We ran HSE on a zirconium dopant on a titanium site (6-fold site) in Ti$_{10}$CuSb$_5$ [C2] (1-in-20 replacement) and found that its near-Fermi-level density of states (DOS, window half-width ≈ 0.4 eV) is 0.543 states/eV per atom.

We ran GGA-PBEsol on SrCaGeS$_4$ [Fdd2] and found that its electron effective mass is 0.62 m0.

We ran GGA-PBEsol on the (11$\bar{2}$0) face of CdGa$_4$Sb$_4$S [R3m] (film 6.4 angstroms in thickness) and found that its calculated bandgap energy is 0.3 eV.

We ran GGA-PBEsol on a sulfur dopant on a fluorine site (2-fold site) in PdAgF$_4$ [C2/c] (1-in-16 replacement) and found that its near-Fermi-level density of states (DOS, window half-width ≈ 0.4 eV) is 0.377 states/eV per atom.

When Sn substituting for Sb in In2AlP2Sb [Cm] (1 in 5) is calculated with HSEsol, the max. atomic spin moment m$_s$ is 0.144 μ_B.

We ran r²SCAN on a selenium dopant on a molybdenum site in wolframite-type magnesium molybdate (1-in-4 replacement) and found that its calculated largest E$_g$ near the Fermi energy is 2.548 eV and its calculated energy gap between occupied and unoccupied states is 2.548 eV. Experimentally, undoped MgMoO4 (C2/m) has a band gap of 4.97 eV (single crystal, optical absorption edge).

When Bi substituting for Pt (site 2 of 2) in VPt3Te8 [P-3m1] (1 in 9) is calculated with r2SCAN+D3(BJ), the substitution energy E$_{sub}$ is 1.8 eV.

When the (101) surface of Mg5Pd4Ni [P4/mmm] (11.8 Å film) is calculated with r²SCAN (remark: doubtful), the near-Fermi-level density of states (DOS, window half-width ≈ 0.2 eV) is 0.413 states/eV per atom.

When the (110) face of Rh$_4$Co [I4/m] (film 4.2 angstroms in thickness) is calculated with r²SCAN, the net magnetic moment μ is 1.5 Bohr magnetons per atom.

We ran HSE on the (11$\bar{2}$0) face of La$_2$GaAl$_2$Ge [P$\bar{6}$m2] (film 8.6 angstroms in thickness) and found that its near-Fermi-level density of states (DOS, window half-width ≈ 0.2 eV) is 0.557 states/eV per atom.

We ran SevenNet-l3i5 (machine-learned potential) on a neutral bismuth-on-silver antisite defect in AgCuIn$_2$Bi$_2$ [F222] (36-atom cell, μ$_i$ = μ$_i$(pure element)) and found that its defect formation energy is 0.6 eV.

When the (10$\bar{1}$1) face of Ni$_2$AuIn$_4$ [R$\bar{3}$m] (film 10.7 angstroms in thickness) is calculated with PET-OMat-S (machine-learned potential), the E$_{surf}$ is 0.7 J/m².